RhAg3Cu4 in P2/m, #10, +0.8% biaxial strain in the (001) plane by PET-OMAD-S (machine-learned potential) => volume 14 Å³/atom
Ni8Si in I4/mmm by HSEsol (remark: doubtful) => volume 10 Å³/atom
MgIn3 in Pm-3m by DFT (PBEsol) => volume 24 Å³/atom
Y4Pd3Pt in P4/mmm, #123 by r2SCAN meta-GGA => volume 21 Å³/atom
CTe2 in Cmce, #64, at 6 GPa by vdW-DF-C09 => volume 22 Å³/atom
C6H7NO3 in P21/m, #11 by rVV10 => volume 9 Å³/atom [experiment: volume = 9.54 Å³/atom (200 K, diffraction)]
Mg2CdCu4O7 in R3m, #160 by DFT (PBEsol) => volume 12 Å³/atom
NiAgCuAl in Pmmm, #47 by OFR2 => volume 13 Å³/atom
alpha-SrSiO3 in C2/c, #15, +1.2% uniaxial strain along [010] by PET-OMat-S (machine-learned potential) => volume 15 Å³/atom [experiment: unstrained SrSiO3 (C2/c): volume = 14.92 Å³/atom (293 K, diffraction)]
Ga5N2PAs2 in R3m, #160 by r2SCAN meta-GGA => volume 17 Å³/atom
Mn2Ni3Ge in P63/mmc, #194 by HSE12s (remark: doubtful) => volume 15 Å³/atom
chalcopyrite AgGaS2 in I-42d, #122, -0.8% biaxial strain in the (100) plane by MACE-MPA-0+D3(BJ) (machine-learned potential) => volume 21 Å³/atom [experiment: unstrained AgGaS2 (I-42d): volume = 21.15 Å³/atom (diffraction)]
Mo3VSe4Te4 in Pm, #6, -4.5% uniaxial strain along [010] by rev-vdW-DF2 => volume 22 Å³/atom
Cd5Hg2Se7 in R3m, #160 by DFT (PBEsol) => volume 28 Å³/atom
L10 PtMn, +2% biaxial strain in the (100) plane by DFT (PBEsol) => volume 14 Å³/atom [experiment: unstrained PtMn (P4/mmm): volume = 14.66 Å³/atom (diffraction)]
C7H8Se in P21, #4 by rVV10 => volume 10 Å³/atom